According to LDA, ferroelectric LiNbO3 in R3c has a calculated band gap of 3.4 eV. In experiments on LiNbO3 (R3c), the band gap is 4.2 eV (trigonal, single crystal).
According to PW91, AuCuGa2O4 in P-6m2 (remark: doubtful: it includes the strain energy of another functional's geometry) has a formation energy of -1.3 eV/atom.
According to r2SCAN, TiRu3O8 in Immm (+1.6% biaxial strain in the (001) plane, other dimensions held) has a density of states within about 0.4 eV of the Fermi level of 0.658 states/eV per atom and a mean in-plane stress, positive in tension of 9.942 GPa.
At the LDA level, Ge$_4$S$_2$SeTe in Pm shows a calculated band gap of 0.7 eV.
At the rigid-ion Morse (force field) level, GeSi$_2$O$_6$ in C222 (ε$_{biax}$ = -0.5% in the (001) plane) shows a volume of 15 Å³/atom.
According to MS2, a sheet of WReS$_3$Se has a density of states within about 0.2 eV of the Fermi level of 0.507 states/eV per atom.
At the PET-MAD-S 1.6 (machine-learned potential) level, ZnSiN2 in P3m1 shows a shear modulus (Hill average) of 103.9 GPa, a Young's modulus (Hill average) of 262.3 GPa, an energy relative to the Pna21 structure of 320.3 meV/atom, a Poisson's ratio (Hill average) of 0.263, a longitudinal speed of sound in a polycrystal of 8.172 km/s and a transverse speed of sound in a polycrystal of 4.636 km/s.
At the LDA level, CoCu in R$\bar{3}$m shows a net magnetic moment of 0.7 μB/atom.
At the PBE level, AlAg in P4/mmm shows a volume of 17 Å³/atom. Measurements on AlAg (R-3m) find a volume of 17.18 Å³/atom (diffraction).
According to r2SCAN, HfPdSi$_2$ in Pmma has a density of states within about 0.2 eV of the Fermi level of 0.439 states/eV per atom.
At the PBEsol level, Ge$_3$Si$_2$ in R$\bar{3}$m (+2.4% (0001) biaxial strain, out-of-plane dimension fixed) shows a calculated band gap of 0.2 eV. Experiment gives Si0.4Ge0.6 (alloy, amorphous) an optical gap of 1.53 eV (film, hydrogenated (about 10 at.% H), E04 gap (absorption 10^4 cm-1), photothermal deflection spectroscopy).
According to PBE+D3(BJ), Sn$_3$CuO$_4$ in P4mm (ε$_{biax}$ = -0.8% in the (100) plane) has a calculated band gap of 0.0 eV.
According to r2SCAN, MnSO$_3$F in P2$_1$/c has a net magnetic moment of 0.7 μB/atom.
According to SevenNet-l3i5 (machine-learned potential), Al$_4$SeS$_3$ in Pm (remark: doubtful: it relaxed to a cell whose proportions differ from the given one's by over 8%) has a shear modulus (Hill average) of 21.70 GPa, a Young's modulus (Hill average) of 54.68 GPa, a Poisson's ratio (Hill average) of 0.260, a longitudinal speed of sound in a polycrystal of 5.250 km/s, a transverse speed of sound in a polycrystal of 2.990 km/s and an elastic Debye temperature of 342.0 K.
According to HSE06@PBE, AlBN$_2$ in P$\bar{6}$2m (at 4 gigapascals) has a calculated band gap of 3.2 eV.
At the HSE06 level, SiGe in Cm shows a calculated band gap of 1.1 eV. When Si0.5Ge0.5 (alloy, amorphous) is measured, the optical gap is 1.43 eV (film, hydrogenated a-Si,Ge:H, about 50 at.% Ge, magnetron sputtered, Tauc plot).